First-principles data

1. WTlSbO₆ [No. 46]: DFT (r2SCAN) calculated bandgap energy 3.36 eV
2. Sn₃Se₄ [No. 166]: r²SCAN+rVV10 mass per unit volume 6.03 g/cm^3, decomposition energy (negative if stable) 39 meV per atom, cohesive energy 3.45 eV per atom, DOS at the Fermi level 0.35 per eV per atom
3. Mo₂V₄O₁₃ [No. 1]: r²SCAN+U calculated bandgap energy 0.41 eV
4. Al₂AuTh [No. 63]: the Boltzmann equation for a metal (on r²SCAN's electron-phonon coupling, with PBEsol's spin-orbit correction) electron mean free path λ at 300 K (r2SCAN, with any SOC correction) 7.3 nm, phonon-limited electrical resistivity at 300 K 28.19 micro-ohm cm, 300 K resistivity of 8-nm-wide square nanowires from r2SCAN, corrected for spin-orbit interaction where applicable 40.4 micro-ohm cm, electron Drude lifetime τD at T = 300 K from r2SCAN, with spin–orbit correction if any 11.8 fs, maximum-to-minimum directional resistivity ratio from r2SCAN with any spin-orbit coupling correction 2.15, phonon-limited resistivity at 300 K along the most conductive direction (r2SCAN, with any spin-orbit correction) 22.64 micro-ohm cm
5. LiGe3SbTe5 [R3m], temperature: 300, mass of: Li, mass: 72.6: Boltzmann equation in r²SCAN, with Li's mass set to 72.6 coherence fraction κC/(κP + κC) at 300 K from r2SCAN BTE calculations with one element's mass modified 40.45 %, relative weight of four-phonon processes in the scattering of heat-conducting phonons at 300 K after changing the mass of one atomic species (r2SCAN Boltzmann transport) 28.2 %, mean free path above which phonons carry half of the heat at 300 K (Boltzmann transport equation, r²SCAN, altered mass for one element) 2.2 nm, κL along a at 300 K (BTE, r2SCAN, one element's mass modified) 0.81 W/(m K), phonon thermal conductivity along the b axis at T = 300 K from r²SCAN Boltzmann transport calculations with the mass of one atomic species modified 0.81 W/(m K), κL along c at 300 K (r2SCAN BTE, mass of one atomic species changed) 0.31 W/(m K)
6. TaZr₂Te₆ [No. 12]: DFT (r2SCAN) mass per unit volume 6.71 g/cm^3, decomposition energy (negative if stable) 29 meV per atom, cohesive energy 4.48 eV per atom, DOS at the Fermi level 0.40 per eV per atom
7. Pd₂Dy₃Ge₃ [No. 63]: DFT (r2SCAN) (remark: 4f levels left out) calculated bandgap energy 0.00 eV
8. Al₂SrSb₂O₇ [No. 155]: r²SCAN+rVV10 bulk modulus K 67 GPa
9. ThSbTe [No. 129]: r²SCAN+rVV10, with independent particles optical constant k of the film at 248 nm 2.57, thin-film refractive index (n) at λ = 248 nm 2.18
10. AuLiS [No. 70]: r²SCAN+rVV10 mean atomic volume 18.6 Å³ per atom; vs experiment: volume = 18.69 Å³/atom (153 K, diffraction)
11. KCu3Te2 [C2/m]: hybrid DFT (HSE06) calculated bandgap energy 1.11 eV
12. Cu₄Ca₃Si₄(010) surface [No. 71]: DFT (r2SCAN) vacuum work function 3.92 eV